1. C2ClNO (P-1), at 6 GPa: PBEsol+D3(BJ) volume 12.4 Å³ per atom
2. InHgPTe (R3m, rhombohedral), -1.5% biaxial strain in the (10-10) plane: DFT (PBEsol) volume 29.0 Å³ per atom
3. Mn$_{2}$CaSi$_{2}$N (I4/mmm, tetragonal): MS-PBEl (remark: not the ground state) volume 14.9 Å³ per atom
4. molybdenum(VI) oxide (MoO$_{3}$) (P4/ncc, tetragonal): DFT (PBEsol) volume 13.5 Å³ per atom [measured: MoO3 (Pnma): volume = 12.69 Å³/atom (diffraction)]
5. CdMg$_{3}$O$_{4}$ (P3m1, trigonal): rMS-RPBEl volume 13.4 Å³ per atom
6. AlAuBaGe$_{2}$ (I4mm, tetragonal): DFT (r2SCAN) volume 22.7 Å³ per atom
7. Sr$_{2}$LiPO (P4/mmm, tetragonal): SCAN volume 20.4 Å³ per atom
8. GaAlSrB$_{2}$O$_{7}$ (R3, rhombohedral), +3% biaxial strain in the (0001) plane: DFT (r2SCAN) volume 14.8 Å³ per atom